Computed values

CaSc3CO3 in P4/mmm by r2SCAN → volume 12.1 Å³/atom
Ca3Pd13Sb2 in Cmmm by r2SCAN → formation energy -0.57 eV/atom
Nb Σ3(112) with B and C by PBE → boundary energy -0.416 J/m², segregation energy -0.516 eV per solute, embrittling potency 0.008 eV per solute, segregation energy of the least bound solute -0.536 eV
⅓ Cl + ⅓ N + ⅓ NC on Ge(111) by PBEsol → grafting energy 0.848 eV per site
Rh14Cu6Sn9 in C2/m by r2SCAN → magnetic moment 0.00 μB/atom
BP–BAs alloy (40% BAs) doped with Be to 10^18.5 cm⁻³, grown at 900 °C, anion share 0 and a hydrogen partial pressure of 10^−3 bar, with a post-growth anneal at 575 °C by VASP (PBEsol with hybrid band edges) (remark: an upper limit) → log10 of the compensating charge per cm³ 12
TiN: the TiN(001) surface with 3 O added, structure 382420 by our DFT code (PBEsol) → energy from the start -0.81 eV
lithium phosphide in Fm-3m by r2SCAN+rVV10 → volume 12.9 Å³/atom [measured: Li3P (P63/mmc): volume = 14.63 Å³/atom (167 K, diffraction)]